First-principles data

EAM (force field) predicts that Ta₇Au₆ in R3̄m has a bulk modulus B of 182 GPa. r²SCAN predicts that CsLaTe₂ in P6₃/mmc has a bulk modulus B of 26 GPa. HSE06 gives Mn2Al in I4/mmm a bulk modulus B of 212 GPa. PBEsol predicts that VFeCoAu in Pmmm (remark: doubtful) has a bulk modulus B of 200 GPa. r²SCAN gives MoAu₅ in P6̄2m a bulk modulus B of 167 GPa. GAM predicts that Heusler TiRu₂Ga has a bulk modulus B of 203 GPa. r²SCAN predicts that In₄Al₂Sb₃As₃ in P4̄m2 (using the In₄Ga₂Sb₃As₃ cell parameters) has a bulk modulus B of 54 GPa. PET-OMAD-S (machine-learned potential) predicts that ordered Mg₀.₂₅Zn₀.₇₅Se in Cc has a bulk modulus B of 57 GPa. Measurements on AgSbTe2 (rocksalt (B1), disordered Ag/Sb, Fm-3m) find a bulk modulus of 45 GPa (powder, 300 K, high-pressure X-ray diffraction). PBEsol gives AgSbTe2 in Cmmm a bulk modulus B of 62 GPa. PET-OMat-S (machine-learned potential) gives Ga₃PAsSb in P3m1 a bulk modulus B of 55 GPa. PBEsol predicts that NaBiSn₂O₆ in C2/m has a bulk modulus B of 46 GPa. PBEsol predicts that Pt₄Cu₃ in I4/mmm (using the Au₄Cu₃ cell parameters) has a bulk modulus B of 144 GPa.